First-principles data

Compound, Space group, System, measured, Functional, Volume per atom [Å3/atom]
TaNbC2, R-3m, -0.75% uniaxial strain along [1-100], -, PET-OMAD-S (machine-learned potential), 11.0
Cd2 S2 Se1 Zn1, P3m1, -, -, PET-OMAD-S (machine-learned potential), 23.9
vacancy-ordered double perovskite K2PtBr6, Fm-3m, +3% biaxial strain in the (001) plane, unstrained K2PtBr6 (Fm-3m): volume 30.80 Å³/atom (diffraction), LDA, 28.2
Br1 Na1, P6₃/mmc, input structure: wurtzite (B4), Br1 Na1 (Fm-3m): volume 26.64 Å³/atom (diffraction), AM05, 33.0